Relaxed structures from a DFT study of Au on Be's site in BeO (P63mc)

They can include metastable forms and reference structures, such as a clean host or a free molecule. Learned potentials proposed many of the starting structures, and made any amorphous part.

A periodic cell (AuBe51O52, charge -1), relaxed in DD-RSH-CAM with forces of up to 0.11 eV/Å left:
104
Lattice="6.7271 6.991 0 -2.6908 9.3213 0 4.0363 2.3303 8.741" pbc="T T T"
Au 0.013 1.555 0.087
O -0.001 6.21 1.649
O 1.339 8.543 1.648
O 1.339 3.888 1.658
O 4.027 3.872 1.651
O 2.693 6.219 1.652
O 5.366 6.219 1.658
O -1.341 8.547 1.654
O 4.033 8.541 1.657
O 0.002 10.86 1.658
O 2.704 10.876 1.652
O 5.389 10.886 1.657
O 4.027 13.218 1.652
Be 2.679 3.096 2.179
Be 1.345 5.44 2.177
Be 4.03 5.431 2.182
Be -0.002 7.764 2.178
Be 2.687 7.772 2.179
O 6.723 8.546 2.158
Be 1.351 10.094 2.175
Be 4.051 10.094 2.179
Be 2.688 12.429 2.179
Be 5.379 12.435 2.178
Be 4.031 14.776 2.174
Be 5.356 7.759 2.282
Be -1.33 10.083 2.28
Be 6.724 10.124 2.282
O 2.682 3.099 3.834
O 1.345 5.449 3.82
O 4.028 5.426 3.833
O 0.002 7.76 3.831
O 2.68 7.774 3.828
O 1.356 10.09 3.817
O 4.047 10.092 3.832
O 2.691 12.426 3.826
O 5.379 12.439 3.826
O 4.038 14.768 3.82
O 5.323 7.74 3.917
O 8.123 7.729 3.913
O 6.719 10.164 3.916
Be 6.727 8.548 4.346
Be 2.696 10.86 4.347
Be 4.042 13.217 4.347
Be 1.341 3.907 4.381
Be 4.029 3.877 4.372
Be 2.681 6.223 4.351
Be 5.378 6.205 4.38
Be 1.341 8.543 4.362
Be 4.019 8.54 4.397
Be 0.016 10.859 4.379
Be 5.371 10.895 4.395
Be 6.729 13.206 4.363
Be 5.39 15.52 4.392
O 4.037 3.882 6.017
O 2.668 6.239 5.972
O 5.412 6.217 5.993
O 1.334 8.545 6.009
O 4.028 8.54 6.035
O 9.425 8.519 5.991
O 6.735 8.553 6.02
O 2.688 10.838 5.968
O 5.36 10.887 6.033
O 8.055 10.904 5.994
O 4.064 13.216 5.968
O 6.732 13.209 6.009
O 5.385 15.516 6.027
Be 2.633 3.075 6.524
Be 4.035 5.506 6.516
Be 1.341 10.1 6.539
Be 2.752 12.389 6.504
Be 8.08 12.437 6.54
Be 4.036 14.746 6.543
Be 2.676 7.779 6.56
Be 5.395 7.773 6.555
Be 8.069 7.755 6.552
Be 4.03 10.089 6.566
Be 6.717 10.106 6.554
Be 5.392 12.436 6.559
Be 6.727 14.755 6.556
O 4.031 5.864 8.038
O 9.052 9.889 8.048
O 3.065 12.209 8.027
O 6.718 5.411 8.193
O 8.034 7.691 8.205
O 2.64 7.838 8.207
O 5.424 7.817 8.206
O 4.059 10.034 8.208
O 6.662 10.11 8.204
O 5.469 12.436 8.208
O 8.097 12.437 8.191
O 6.728 14.758 8.207
O 8.058 17.106 8.191
Be 5.384 6.268 8.714
Be 4.045 8.534 8.729
Be 9.356 8.514 8.716
Be 6.731 8.558 8.729
Be 2.736 10.841 8.713
Be 5.369 10.871 8.729
Be 8.021 10.854 8.715
Be 4.092 13.168 8.716
Be 6.764 13.206 8.736
Be 9.418 13.274 8.718
Be 5.362 15.504 8.733
Be 8.054 15.568 8.736

A periodic cell (AuBe51O52, charge -2, net moment 1 μB), relaxed in DD-RSH-CAM with forces of up to 0.28 eV/Å left:
104
Lattice="6.7271 6.991 0 -2.6908 9.3213 0 4.0363 2.3303 8.741" pbc="T T T"
Au 0.011 1.549 0.094
O 4.025 3.866 1.647
O 0 6.205 1.648
O 2.693 6.221 1.648
O 1.334 8.541 1.648
O 2.708 10.875 1.649
O 4.023 13.217 1.648
O 1.35 3.9 1.66
O 5.356 6.2 1.659
O -1.335 8.525 1.657
O 4.013 8.543 1.658
O 0.02 10.86 1.661
O 5.376 10.899 1.66
Be 2.676 3.09 2.177
Be 1.348 5.439 2.171
Be 4.027 5.425 2.177
Be -0.005 7.758 2.176
Be 2.683 7.772 2.175
Be -1.333 10.081 2.248
Be 1.353 10.093 2.171
Be 4.053 10.092 2.176
Be 2.686 12.427 2.174
Be 5.375 12.435 2.175
Be 4.028 14.776 2.169
Be 5.352 7.757 2.256
Be 6.723 10.124 2.256
O 6.718 8.546 2.386
O 2.679 3.093 3.83
O 4.015 5.412 3.825
O 1.345 5.459 3.814
O 0.007 7.746 3.831
O 2.666 7.774 3.825
O 1.37 10.082 3.812
O 4.048 10.092 3.832
O 2.689 12.424 3.818
O 5.371 12.452 3.823
O 4.034 14.769 3.816
O 5.262 7.707 3.921
O 8.177 7.692 3.915
O 6.715 10.229 3.922
Be 6.724 8.546 4.139
Be 2.677 6.223 4.345
Be 2.699 10.856 4.343
Be 4.038 13.223 4.341
Be 1.338 3.918 4.378
Be 4.023 3.871 4.371
Be 5.364 6.197 4.376
Be 1.338 8.537 4.362
Be 4.006 8.533 4.4
Be 0.025 10.848 4.375
Be 5.369 10.907 4.399
Be 6.726 13.203 4.362
Be 5.399 15.513 4.391
O 4.036 3.88 5.998
O 2.659 6.237 5.958
O 5.417 6.211 5.981
O 1.333 8.539 6.008
O 4.021 8.54 6.037
O 6.732 8.553 6.007
O 2.684 10.83 5.956
O 5.353 10.887 6.037
O 8.054 10.912 5.984
O 4.064 13.221 5.954
O 6.726 13.206 6.008
O 5.385 15.512 6.026
O 6.741 17.834 5.981
Be 2.632 3.073 6.516
Be 4.036 5.505 6.511
Be 5.407 7.775 6.541
Be 8.057 7.766 6.537
Be 1.339 10.097 6.535
Be 6.72 10.091 6.542
Be 2.75 12.388 6.495
Be 8.078 12.435 6.538
Be 4.035 14.745 6.539
Be 2.679 7.771 6.565
Be 4.023 10.09 6.572
Be 5.382 12.433 6.566
Be 6.724 14.754 6.554
O 4.027 5.904 8.002
O 9.012 9.866 8.009
O 3.106 12.181 7.982
O 6.724 5.41 8.184
O 8.034 7.678 8.202
O 2.627 7.84 8.208
O 5.435 7.819 8.204
O 4.053 10.017 8.213
O 6.648 10.118 8.203
O 5.475 12.442 8.21
O 8.089 12.441 8.183
O 6.726 14.756 8.202
O 8.054 17.097 8.182
Be 5.371 6.247 8.707
Be 4.045 8.52 8.722
Be 9.362 8.529 8.708
Be 6.736 8.561 8.715
Be 2.721 10.861 8.71
Be 5.358 10.872 8.723
Be 8.036 10.85 8.707
Be 4.063 13.166 8.712
Be 6.765 13.204 8.732
Be 9.426 13.254 8.714
Be 5.357 15.5 8.726
Be 8.049 15.569 8.731

A periodic cell (AuBe51O52, charge -3), relaxed in DD-RSH-CAM with forces of up to 0.12 eV/Å left:
104
Lattice="6.7271 6.991 0 -2.6908 9.3213 0 4.0363 2.3303 8.741" pbc="T T T"
Be 2.726 10.868 0.007
Be 1.321 13.164 0
Be 4.009 13.241 0.011
Au 0.05 1.587 0.106
O 5.365 10.912 1.645
O 1.373 3.914 1.656
O 4.032 3.862 1.661
O 0.001 6.202 1.663
O 2.701 6.222 1.668
O 5.364 6.2 1.674
O -1.332 8.519 1.663
O 1.337 8.538 1.662
O 4.019 8.543 1.674
O 0.032 10.861 1.681
O 2.713 10.871 1.665
O 4.022 13.217 1.666
Be 6.73 9.946 1.803
Be 2.669 3.09 2.192
Be 1.343 5.422 2.184
Be 4.03 5.423 2.19
Be -0.002 7.755 2.189
Be 2.689 7.772 2.187
Be -1.365 10.102 2.229
Be 1.355 10.092 2.184
Be 4.072 10.091 2.19
Be 2.689 12.422 2.187
Be 5.388 12.417 2.19
Be 4.034 14.776 2.182
Be 5.366 7.767 2.281
O 6.708 8.547 2.546
O 2.685 3.085 3.846
O 1.341 5.446 3.823
O 4.014 5.396 3.835
O 0.009 7.731 3.844
O 2.655 7.773 3.834
O 1.382 10.076 3.824
O 4.052 10.085 3.846
O 2.694 12.416 3.831
O 5.373 12.44 3.836
O 4.041 14.763 3.821
O 5.217 7.679 3.95
O 5.522 16.992 3.941
Be 6.727 8.6 4.122
O 6.715 10.21 4.095
Be 2.665 6.217 4.34
Be 2.709 10.842 4.349
Be 4.047 13.216 4.348
Be 1.32 3.897 4.403
Be 4.019 3.859 4.38
Be 5.367 6.193 4.383
Be 1.335 8.531 4.373
Be 4.001 8.523 4.421
Be 0.029 10.837 4.387
Be 5.39 10.884 4.427
Be 6.727 13.185 4.372
Be 5.407 15.513 4.404
O 2.643 6.24 5.938
O 4.045 3.873 6.008
O 5.439 6.198 5.974
O 1.331 8.535 6.02
O 2.682 10.815 5.958
O 8.083 10.916 6.025
O 4.068 13.217 5.958
O 6.722 13.197 6.023
O 5.396 15.504 6.043
O 6.749 17.83 5.998
O 4.021 8.536 6.061
O 6.74 8.534 6.08
O 5.336 10.89 6.086
Be 2.642 3.07 6.533
Be 4.037 5.523 6.484
Be 1.34 10.091 6.549
Be 6.728 10.085 6.544
Be 2.756 12.375 6.488
Be 8.082 12.431 6.548
Be 4.043 14.74 6.543
Be 2.687 7.761 6.587
Be 5.415 7.763 6.576
Be 8.06 7.762 6.56
Be 4.025 10.086 6.598
Be 5.375 12.426 6.595
Be 6.727 14.745 6.569
O 4.014 6.039 7.904
O 9.052 9.856 8.027
O 3.11 12.143 7.959
O 6.735 5.409 8.181
O 8.051 7.674 8.23
O 5.453 7.829 8.234
O 2.609 7.863 8.224
O 4.062 10.008 8.238
O 6.674 10.125 8.227
O 5.467 12.444 8.234
O 8.087 12.445 8.188
O 6.727 14.753 8.219
O 8.057 17.099 8.199
Be 5.355 6.203 8.701
Be 4.053 8.508 8.738
Be 9.371 8.523 8.73
Be 6.747 8.564 8.732
Be 2.729 10.848 8.723
Be 5.372 10.872 8.736
Be 8.077 10.854 8.724
Be 4.004 13.172 8.735
Be 9.43 13.242 8.702

A periodic cell (AuBe51O52, charge +3), relaxed in HSE06 with forces of up to 0.29 eV/Å left:
104
Lattice="6.7271 6.991 0 -2.6908 9.3213 0 4.0363 2.3303 8.741" pbc="T T T"
Be 1.43 3.905 0.04
Be 0.012 6.186 0.022
Be 2.632 6.213 0.003
Be 1.317 8.54 0.012
Be 2.721 10.877 0.012
Be 5.347 10.867 0.043
Be 1.352 13.217 0.023
Be 5.175 6.216 0.065
Be -1.169 8.529 0.072
Be 3.798 8.623 0.064
Be 0.23 10.95 0.06
Be 4.05 12.914 0.114
O 4.049 13.211 1.637
O 1.345 3.865 1.654
O 4.036 3.888 1.7
O 0.006 6.207 1.657
O 2.674 6.217 1.651
O 5.338 6.212 1.656
O 6.722 8.437 1.658
O -1.314 8.536 1.658
O 1.335 8.551 1.659
O 3.997 8.554 1.674
O 0.03 10.881 1.672
O 2.707 10.886 1.657
O 5.386 10.863 1.652
Be 2.668 3.091 2.18
Be 1.341 5.443 2.196
Be 3.999 5.464 2.184
Be 5.298 7.737 2.233
Be 0.025 7.753 2.221
Be 2.658 7.768 2.217
Be -1.277 10.055 2.225
Be 1.367 10.089 2.209
Be 4.035 10.095 2.215
Be 6.724 10.126 2.188
Be 2.711 12.415 2.178
Be 5.418 12.427 2.212
Be 4.039 14.775 2.179
O 2.685 3.111 3.841
O 1.345 5.441 3.828
O 5.37 7.758 3.84
O 8.068 7.768 3.828
O 1.351 10.105 3.848
O 4.04 10.093 3.837
O 6.718 10.078 3.804
O 2.702 12.437 3.833
O 5.397 12.428 3.827
O 4.04 14.769 3.809
O 4.029 5.432 3.853
O 0.01 7.777 3.855
O 2.676 7.767 3.861
Be 4.037 3.878 3.958
Be 1.308 3.903 4.336
Be -0.01 10.862 4.343
Be 2.708 10.861 4.342
Be 4.078 13.23 4.335
Be 2.668 6.22 4.374
Be 5.397 6.209 4.367
Be 4.026 8.54 4.379
Be 6.716 8.539 4.372
Be 1.345 8.559 4.391
Be 5.376 10.875 4.363
Be 6.737 13.218 4.373
Be 5.387 15.533 4.369
O 2.698 6.207 6.031
O 5.383 6.186 6.021
O 4.035 8.528 6.027
O 6.709 8.543 6.022
O 9.371 8.545 5.986
O 2.724 10.876 5.984
O 5.364 10.886 6.011
O 8.001 10.905 5.968
O 4.102 13.236 5.968
O 6.755 13.241 6.021
O 5.384 15.542 6.019
O 1.351 8.62 6.087
O 4.032 3.764 6.426
Be 4.04 5.513 6.518
Be 8.033 7.745 6.539
Be 5.377 7.761 6.549
Be 9.186 10.033 6.451
Be 4.054 10.066 6.537
Be 6.663 10.098 6.544
Be 1.341 10.212 6.468
Be 2.92 12.36 6.452
Be 5.444 12.441 6.538
Be 8.06 12.448 6.545
Be 4.066 14.766 6.546
Be 6.736 14.793 6.55
Be 2.685 7.791 6.552
O 8.922 10.059 8.149
O 3.18 12.383 8.149
O 6.768 5.447 8.221
O 4.053 5.489 8.219
O 5.362 7.73 8.208
O 8.025 7.732 8.209
O 2.687 7.751 8.222
O 4.034 10.041 8.199
O 6.613 10.083 8.203
O 1.332 10.768 8.203
O 5.492 12.433 8.205
O 8.077 12.449 8.216
O 6.745 14.792 8.23
Au 4.03 3.53 8.4

A periodic cell (AuBe51O52, charge +2, atomic moments summing to 0.9 μB), relaxed in r2SCAN with forces of up to 0.33 eV/Å left:
104
Lattice="6.7271 6.991 0 -2.6908 9.3213 0 4.0363 2.3303 8.741" pbc="T T T"
Be 1.394 3.997 0.031
Be 5.334 6.114 0.031
Be 0.008 6.189 0.006
Be 2.698 6.23 0.001
Be -1.288 8.364 0.044
Be 1.341 8.518 0.002
Be 3.932 8.582 0.036
Be 0.133 10.833 0.031
Be 2.708 10.88 0.001
Be 5.265 11.028 0.046
Be 3.992 13.233 0.002
O 2.694 6.224 1.649
O 1.343 8.54 1.648
O 1.344 3.891 1.651
O 4.025 3.874 1.678
O 0.001 6.203 1.654
O 5.38 6.215 1.655
O -1.341 8.518 1.666
O 4.037 8.555 1.654
O 0.009 10.858 1.652
O 2.697 10.871 1.652
O 5.367 10.893 1.666
O 4.024 13.213 1.655
O 6.763 8.563 1.75
Be 2.664 3.085 2.162
Be 1.346 5.457 2.192
Be 4.024 5.462 2.159
Be 0.014 7.749 2.203
Be 5.337 7.749 2.213
Be 2.681 7.774 2.194
Be -1.286 10.046 2.233
Be 1.364 10.08 2.193
Be 4.037 10.103 2.205
Be 6.717 10.173 2.232
Be 2.715 12.41 2.155
Be 5.378 12.448 2.204
Be 4.037 14.752 2.205
O 2.692 3.107 3.84
O 1.344 5.439 3.826
O 4.035 5.436 3.839
O 0.001 7.762 3.841
O 2.69 7.769 3.829
O 5.386 7.768 3.831
O 8.082 7.758 3.845
O 1.346 10.092 3.83
O 4.04 10.094 3.838
O 6.729 10.108 3.842
O 2.688 12.424 3.843
O 5.38 12.431 3.84
O 4.034 14.756 3.841
Be 4.04 3.883 3.97
Be 1.336 3.905 4.366
Be 2.666 6.23 4.354
Be 5.4 6.219 4.364
Be 1.34 8.539 4.368
Be 4.031 8.542 4.369
Be 6.735 8.548 4.373
Be 2.69 10.844 4.354
Be 0.01 10.855 4.365
Be 5.373 10.88 4.375
Be 4.051 13.211 4.363
Be 6.726 13.207 4.371
Be 5.385 15.521 4.378
O 2.665 6.242 5.989
O 5.393 6.229 6.007
O 4.037 8.529 6.014
O 9.418 8.539 6.005
O 1.325 8.556 6.015
O 6.737 8.552 6.015
O 2.695 10.835 5.99
O 5.378 10.87 6.02
O 8.071 10.89 6.002
O 4.058 13.194 6.009
O 6.733 13.207 6.019
O 5.371 15.524 6.027
O 4.081 3.909 6.486
Be 4.017 5.628 6.506
Be 8.059 7.744 6.545
Be 2.661 7.808 6.548
Be 5.398 7.794 6.543
Be 9.307 10.038 6.513
Be 1.34 10.092 6.548
Be 6.713 10.101 6.542
Be 2.844 12.312 6.509
Be 5.42 12.417 6.547
Be 8.069 12.444 6.545
Be 4.034 14.745 6.542
Be 4.056 10.058 6.552
Be 6.721 14.757 6.551
O 6.678 5.388 8.213
O 3.945 5.894 8.164
O 8.043 7.715 8.209
O 5.418 7.802 8.197
O 2.626 7.859 8.204
O 9.114 9.935 8.158
O 4.082 10.013 8.204
O 6.707 10.095 8.198
O 3.036 12.118 8.167
O 5.451 12.41 8.204
O 8.086 12.438 8.208
O 6.703 14.757 8.215
O 8.05 17.11 8.21
Au 4.162 3.954 8.517
Be 5.36 15.505 8.74
